Th2S3 (Pnma) by revPBE → cell length a 10.913 Å, lattice constant b 3.945 Å, c-axis lattice parameter 11.008 Å [measured: a = 10.99, b = 3.96, c = 10.85 Å (diffraction, on the paper's own axes)]
DyAs (Fm-3m) by HSEsol → volume per atom 23.7 Å^3/atom [measured: volume 24.14 Å³/atom (diffraction)]
rhombohedral strontium chromium oxide (Sr3Cr2O8) (R-3m, No. 166) by PBE0 → μ_spin(Cr) 0.75 Bohr magnetons
PbHfO3 (Pbam) by r2SCAN → elastic constant C33 261 GPa, elastic constant C44 77.9 GPa, elastic constant C66 85.5 GPa
monoclinic Li(H2SeO3)(HSeO3) (Pc, No. 7) by MS2 → volume per atom 11.1 Å^3/atom [measured: volume 10.77 Å³/atom (diffraction)]
Rh (Fm-3m) by vdW-DF2 → volume per atom 15.4 Å^3/atom [measured: volume 13.75 Å³/atom (diffraction)]
orthorhombic PbVO2(SeO3)F (Pbca, No. 61) by HSE06 → volume per atom 14.9 Å^3/atom [measured: volume 14.46 Å³/atom (293 K, diffraction)]
monazite NdPO4 by PBE0 → formation energy per atom -3.15 eV per atom [measured: formation enthalpy -1965 kJ/mol (monazite, powder, 298.15 K, high temperature drop solution calorimetry)]
monoclinic SrAl2O4 by optB88-vdW → volume per atom 13.8 Å^3/atom [measured: volume 13.71 Å³/atom (diffraction)]
LaCu2 (P6/mmm) by PET-OMATPES (a learned potential that was trained on r²SCAN), at its own relaxed structure and not DFT's → volume per atom 20.6 Å^3/atom [measured: volume 20.81 Å³/atom (diffraction)]
scheelite-type BaWO4 (I41/a) by HSE06+D3 → bulk modulus 65 GPa [measured: bulk modulus 52 GPa (scheelite, 300 K, powder x-ray diffraction under pressure)]
B2 CoAl (Pm-3m) by PBE0 (remark: in its own antiferromagnetic order) → net magnetization 0.00 μB/atom
monoclinic B4C (Cm, No. 8) by PBE → cell length a 8.775 Å, lattice constant b 5.604 Å, c-axis lattice parameter 5.055 Å, β angle 118.82 deg
cubic CaTiO3 (Pm-3m) by r2SCAN → cohesive energy per atom 6.44 eV per atom
cubic europium oxide (EuO) (Fm-3m, No. 225) by AM05 → volume per atom 15.4 Å^3/atom [measured: volume 17.01 Å³/atom (diffraction)]
yellow-phase CsSnI3 (Pnma) by r²SCANh → calculated Eg (direct) 2.92 eV
CsCl-type CsAu by RPBE → calculated Eg (direct) 2.23 eV
trigonal RbAg2SbS4 (P3_221, No. 154) by BLYP (remark: it relaxed far from the starting structure) → volume per atom 32.0 Å^3/atom [measured: volume 26.49 Å³/atom (diffraction)]
orpiment (As2S3) (P2_1/c, No. 14) by PBE0 → calculated Eg (direct) 3.94 eV [measured: As2S3 (phase not stated): smallest direct gap 2.9 eV (single crystal, 10 K, strong direct-transition edge, optical absorption)]
hexagonal Ce3Ga3Ge2O10S3 (P-62c, No. 190) by r2SCAN → net magnetization 0.14 μB/atom
CrCl3 (C2/m) by r2SCAN → calculated electronic band gap 2.43 eV [measured: optical gap 3.1 eV (monoclinic layered, optical transmission)]
tetragonal barium manganese antimonide (BaMn2Sb2) (I4/mmm, No. 139) by rVV10 → μ_spin(Mn) 3.62 Bohr magnetons [measured: ordered moment 3.83 μB (for Mn, at 6 K, by neutron diffraction, on a single crystal)]
chalcopyrite CuGaS2 (I-42d, No. 122) by r²SCAN+D4 → formation energy per atom -0.72 eV per atom
monoclinic zinc tungsten oxide (ZnWO4) (P2/c, No. 13) by r²SCAN+D3 → volume per atom 10.8 Å^3/atom [measured: volume 11.03 Å³/atom (diffraction)]
powellite (CaMoO4) by SCAN → cell length a 5.211 Å, c-axis lattice parameter 11.336 Å [measured: a = 5.226, c = 11.43 Å (scheelite, 298 K, X-ray diffraction)]
FeSi-type OsSi (P2_13, No. 198) by SCAN → cell length a 4.721 Å [measured: a = 4.729 Å (cubic FeSi type, 300 K)]
thortveitite-type Mn2P2O7 (C2/m) by HSE06 → calculated Eg (direct) 5.43 eV
cubic potassium tantalum oxide (KTaO3) (Pm-3m, No. 221) by optB88-vdW → volume per atom 12.9 Å^3/atom [measured: volume 12.69 Å³/atom (298 K, diffraction)]
layered perovskite Sr2RuO4 by HSE06+D3 → bulk modulus 156 GPa
orthorhombic chromium carbide (Cr3C2) (Pnma, No. 62) by r²SCANh → formation energy per atom 0.17 eV per atom [measured: formation enthalpy -21.01 kcal/mol (orthorhombic)]
tetragonal LaOBr (P4/nmm, No. 129) by r²SCANh → formation energy per atom -3.34 eV per atom
Ba2TbNbO6 (I4/m) by r²SCAN0 (remark: 4f levels left out) → calculated electronic band gap 5.77 eV